First-principles data

PBEsol run on HfO2 in #29, ε_[100] = +2.4%, uniaxial finished: lattice constant a = 5.353 Å, lattice constant b = 4.981 Å, lattice constant c = 5.020 Å, density = 10.44 g/cm³, mean distance to the nearest neighbour = 2.057 Å, shortest distance from O to its first shell of neighbours = 2.028 Å; vs experiment: unstrained HfO2 (tetragonal, P42/nmc): density = 10010 kg/m³
rSCAN run on rhombohedral GeI3Rb, (10-10) plane strained biaxially by +1.5% finished: volume = 44.9 Å³/atom; vs experiment: unstrained GeI3Rb (Pm-3m): volume = 43.07 Å³/atom (diffraction)
PBE run on AlAs2Ga2P in #156, (0001) plane strained biaxially by +0.5% finished: strain normal to the (0001) plane = -0.218 %
LDA run on TiSiO4 in Cmmm (remark: without LO-TO splitting) finished: top optical phonon = 868 cm-1
revPBE run on GeO4Si in #9, (001) plane strained biaxially by -1.6% finished: volume = 15.3 Å³/atom
LDA run on H2KNaS2 in #6 finished: hole mass (harmonic mean over directions) = 0.935 m_e
PBEsol run on Al3C3La in #194, (0001) plane strained biaxially by -1.2% finished: strain normal to the (0001) plane = 0.530 %
PET-MAD-S 1.6 (machine-learned potential) run on CuLa2PdSb4 in #115 finished: shear modulus (Hill average) = 20.76 GPa, Young's modulus (Hill average) = 56.19 GPa, elastic constant C11 = 104.3 GPa, elastic constant C12 = 40.90 GPa, elastic constant C13 = 49.59 GPa, elastic constant C33 = 86.07 GPa
PET-OMAD-S (machine-learned potential) run on NZr2 in #136, ε_[001] = +3.6%, uniaxial finished: energy relative to the unstrained cell = 16.01 meV/atom, uniaxial stress, positive in tension = 8.787 GPa
r2SCAN+D3(BJ)-ATM run on Al3P2As in Imm2 finished: transverse speed of sound in a polycrystal = 4.161 km/s, elastic Debye temperature = 498.6 K
PBEsol run on Ru3Ir in Pmm2, -0.75% biaxial strain in the (010) plane finished: volume = 13.3 Å³/atom
PBE+D3(BJ) run on BInNP in #187 finished: density = 4.134 g/cm³, mean distance to the nearest neighbour = 1.972 Å, lattice constant a = 3.416 Å, lattice constant c = 6.781 Å, mean distance from the In site to its 3 nearest neighbours = 1.972 Å